DFT results

We ran LDA on zinc-blende tin carbide and found that its E_f is 0.8 eV/atom.
We ran PBEsol on zinc selenide (remark: without LO-TO splitting) and found that its maximum zone-center phonon frequency (no LO-TO splitting) is 210 1/cm. When ZnSe (F-43m) is measured, the highest zone-centre phonon is 205 cm⁻¹ (zinc blende, powder, 300 K, Raman scattering).
We ran PW91 on cubic Al1 Co2 Mo1 (Fm-3m) and found that its DOS near EF (about ±0.2 eV) is 0.958 states/eV per atom, its ⟨vF⟩ is 2.342 10⁵ m/s, its spin polarisation near the Fermi level is 10.26 % and its largest atomic spin magnetic moment is 1.066 μ_B.
When orthorhombic Bi1 K1 O6 Zr2 (Amm2) is calculated with PBE, the effective mass of electrons is 1.07 m_0.
We ran PBEsol on Y2CrCoO6 (P-6m2) and found that its mass density is 5.332 g/cm^3, its ⟨dNN⟩ is 1.966 Å, its a is 3.464 Å, its c-axis length is 11.53 Å and its mean Cr-site bond distance (CN = 5) is 1.959 Å.
We ran PBE on trigonal Al3 Ni1 Pt1 (P3m1) (+0.8% axial strain in the [1-100] direction) and found that its a is 4.167 Å, its c-axis length is 5.080 Å, its mass density is 7.315 g/cm^3, its ⟨dNN⟩ is 2.488 Å, its smallest first-neighbour distance of aluminum is 2.460 Å and its longest center-to-vertex distance in the Al coordination polyhedron is 3.104 Å.
We ran r2SCAN on Ti2AlC MAX phase (3 GPa) and found that its computed E_gap is 0.0 eV. Experimentally, Ti2AlC (MAX phase, P63/mmc) at ambient pressure has a band gap of 0 eV (a metal, no gap).
When trigonal ordered Mg0.5Zn0.5O (P3m1) (ε_biax = +1.5% in the (0001) plane) is calculated with LDA, the static relative permittivity is 8.
We ran RPBE on rhombohedral Bi1 Li2 O6 Sb1 (R3) and found that its computed E_gap is 1.8 eV.
We ran GLLB-SC on rutile tin dioxide and found that its computed E_gap is 3.0 eV. Measurements on SnO2 (P42/mnm) find a band gap of 3.6 eV (300 K, optical).
We ran PBE on tetragonal Au1 Na5 O2 S1 (P4/mmm) and found that its harmonic average of the effective mass of holes over crystal directions is 1.469 m_0.
We ran Stillinger-Weber (force field) on trigonal ordered HgSe0.5Te0.5 (P3m1) (+3% axial strain in the [11-20] direction) and found that its V/N is 31 Å³/atom.
We ran PBEsol on orthorhombic Co1 Ni1 Sn2 (Pnnm) and found that its E_f is -0.2 eV/atom.
We ran PBEsol on tetragonal C2 Ta1 V1 (P4/mmm) and found that its V/N is 10 Å³/atom.
We ran PBE+D3(BJ) on rhombohedral Al2 N1 P1 (R3m) (ε_biax = -0.75% in the (0001) plane) and found that its V/N is 15 Å³/atom.
When rhombohedral Co1 Mn1 S2 (R-3m) (+2% axial strain in the [0001] direction) is calculated with PBEsol, the mean transverse strain ε_trans is -0.608 %.
We ran PET-OMat-S (machine-learned potential) on Fe5Co3Mn2 (P4/mmm) (remark: without LO-TO splitting) and found that its maximum zone-center phonon frequency (no LO-TO splitting) is 281 1/cm.
We ran RPBE+D3 on beta-quartz silica (remark: doubtful) and found that its harmonic average of the effective mass of holes over crystal directions is 2.796 m_0.
We ran PET-MAD-S 1.6 (machine-learned potential) on Si2GeSn (Pmm2) (+4.5% shear strain between [100] and [001]) and found that its lowest q = 0 optical phonon frequency ν_opt (minus sign if imaginary) is 90.30 1/cm.
When Sr2ZrSnO6 (P4/mmm) (at 6 GPa) is calculated with PBE, the V/N is 14 Å³/atom.
We ran r2SCAN on half-Heusler yttrium platinum bismuthide (ε_biax = -4.5% in the (111) plane) and found that its lowest q = 0 optical phonon frequency ν_opt (minus sign if imaginary) is 108.3 1/cm.
We ran PBEsol on Nb2CGe (R-3m) (remark: doubtful: it includes the strain energy of another functional's geometry) and found that its E_f is -0.5 eV/atom.
We ran PBEsol on NiPt (Pm-3m) (on the lattice of NiAl) and found that its ⟨dNN⟩ is 2.480 Å and its mean Pt-site bond distance (CN = 8) is 2.480 Å.
We ran r²SCAN+rVV10 on orthorhombic Sb4 Sc1 Y1 (Amm2) and found that its computed E_gap is 0.0 eV.
When rhombohedral ordered Sc0.8In0.2N (R-3m) ((0001) in-plane biaxial strain of +2%, no out-of-plane cell relaxation) is calculated with rSCAN, the computed E_gap is 0.9 eV.
We ran PBEsol on rhombohedral C1 Ge1 W2 (R-3m) and found that its DOS near EF (about ±0.2 eV) is 0.660 states/eV per atom and its ⟨vF⟩ is 4.249 10⁵ m/s.
When NaLaW2O8 (I-4) is calculated with r²SCAN+rVV10, the effective mass of electrons is 1.80 m_0.
We ran PET-OMat-S (machine-learned potential) on rhombohedral ordered Sc0.75Al0.25N (R-3m) (under uniaxial strain of -1.5% in the [11-20] direction, other dimensions fixed) and found that its strain energy Es is 3.145 meV/atom and its uniaxial stress σ (positive in tension) is -6.338 GPa.
We ran LDA on B1 titanium carbide and found that its electronic density of states at the Fermi level N(EF) is 0.151 states/eV per atom and its ⟨vF⟩ is 5.472 10⁵ m/s.
When antiperovskite Co3SnC (Pm-3m) (ε_biax = +1.2% in the (001) plane) is calculated with r2SCAN, the DOS near EF (about ±0.2 eV) is 0.384 states/eV per atom, the spin polarisation near the Fermi level is -40.59 % and the largest atomic spin magnetic moment is 1.048 μ_B.
We ran rev-vdW-DF2 on pyrite-type ruthenium disulfide and found that its computed min. direct gap is 0.778 eV. Experimentally, it has a smallest direct gap of 1.85 eV.
We ran RPBE on ZrMo3N4 (P2/m) and found that its DOS near EF (about ±0.2 eV) is 0.460 states/eV per atom.